Simulation summary

- ordered Ti₀.₇₅Zr₀.₂₅N (P-6m2, No. 187): SevenNet-0 (machine-learned potential) atomic volume 10.3 Å³/atom
- fluorite-type strontium chloride (Fm-3m, No. 225), -0.5% biaxial strain in the (110) plane: DFT (PBE) theoretical minimum direct band gap 5.471 eV [expt.: unstrained SrCl2 (Fm-3m): band gap 7.5 eV (Cl K and L2)]
- BaCd (Pm-3m, No. 221): PET-OMat-S (machine-learned potential) atomic volume 39.0 Å³/atom
- rock-salt barium sulfide: DFT (PBEsol) atomic volume 32.0 Å³/atom [expt.: volume 32.58 Å³/atom (diffraction)]
- NbTiMo2 (Cmmm): DFT (PBEsol) intrinsic resistivity at 300 K 15.6 μΩ-cm
- GaAl2As3 (I-4m2): PET-OMAD-S+D3(BJ) (machine-learned potential) κl,avg (300 K) 33.46 W/m-K, κ_lat ⊥ c at room temperature 36.38 W/m-K, direction-averaged lattice contribution to the thermal conductivity at room temperature with every element isotopically pure 33.75 W/m-K
- periclase (magnesium oxide), +2% biaxial strain in the (110) plane, other dimensions held: vdW-DF theoretical minimum direct band gap 3.979 eV [expt.: unstrained MgO (magnesia, Fm-3m): band gap 7.8 eV]
- hexagonal hafnium diboride, -0.8% uniaxial strain along [0001]: DFT (PBE) density of states N(E) averaged over approximately EF ± 0.2 eV 0.103 states/eV per atom, energy difference ΔE with respect to the unstrained lattice 0.906 meV per atom, uniaxial stress σ (positive in tension) -3.329 GPa